With PET-OMat-S (machine-learned potential), we obtain for Ru$_2$CoAl$_3$ in Pmmm (remark: without LO-TO splitting) a top optical phonon of 378 cm-1.
Calculations on NbSiBi in P4/nmm with PET-OMat-S (machine-learned potential) (remark: without LO-TO splitting) yield a top optical phonon of 343 cm-1.
With PBEsol, we obtain for rock salt barium sulfide in Fm$\bar{3}$m (remark: without LO-TO splitting) a top optical phonon of 148 cm-1. Measurements on it find a highest zone-centre phonon of 150 cm⁻¹ (infrared reflection TO mode).
With PET-OMat-S (machine-learned potential), we obtain for CdCo$_3$O$_4$ in P$\bar{4}$m2 (remark: not the ground state; without LO-TO splitting) a top optical phonon of 496 cm-1.
Calculations on WSnSe$_4$ in P$\bar{6}$m2 with LDA (remark: without LO-TO splitting) yield a top optical phonon of 277 cm-1.
With PBEsol, we obtain for cubic strontium disilicide (biaxial ε$_∥$ = -1.5%, (111) plane) (remark: without LO-TO splitting) a top optical phonon of 440 cm-1.
Calculations on Hf$_3$CoPd$_2$Ge$_3$ in Amm2 with SevenNet-0 (machine-learned potential) (remark: without LO-TO splitting) yield a top optical phonon of 223 cm-1.
With PET-OMat-S (machine-learned potential), we obtain for NbV in Pm$\bar{3}$m (at the lattice parameters of NbW) (remark: without LO-TO splitting) a top optical phonon of 204 cm-1.